Simulation summary

Task: estimate the r2SCAN result for Ba2ThO4 (I4/mmm).
Answer: net spin moment 0.00 μB per atom

Q: What does r2SCAN give for CsSCN (cesium thiocyanate) (Cm, No. 8)?
A: The net spin moment is 0.00 μB per atom.

Task: estimate the PBE result for Hg₂CdSe₂Cl₂ (I2₁2₁2₁, No. 24).
Answer: net spin moment 0.00 μB per atom

Task: estimate the r2SCAN+rVV10 result for AgHgOBr (Pmma, No. 51).
Answer: net spin moment 0.00 μB per atom

Task: estimate the r2SCAN+rVV10 result for Tl₃SbSe₃ (R3m, No. 160).
Answer: net spin moment 0.00 μB per atom

Task: estimate the PBE result for MgNiBN (P4/nmm, No. 129).
Answer: net spin moment 0.00 μB per atom

Task: estimate the r2SCAN result for BaMnAsF (P4/nmm, No. 129).
Answer: net spin moment 0.00 μB per atom

Q: What does r2SCAN+U give for LuPaF₈ (P4̄2m, No. 111)?
A: The net spin moment is 0.00 μB per atom.

Q: What does r2SCAN+rVV10 give for Nb₂SeI₅ (Cc, No. 9)?
A: The net spin moment is 0.00 μB per atom.

Task: estimate the r2SCAN result for NpRh2Al (I4/mmm).
Answer: net spin moment 0.00 μB per atom

Q: What does PBE give for LaTe2 (P4/nmm)?
A: The net spin moment is 0.00 μB per atom.

Task: estimate the r2SCAN result for GdNiO₃ (gadolinium nickelate) (Pnma, No. 62) (remark: the magnetic order is undecided).
Answer: net spin moment 1.60 μB per atom
Experiment gives GdNiO3 (Pnma) a saturation moment per atom of 1.5 μB (powder, in a saturating field, 2 K, magnetization to 14 T).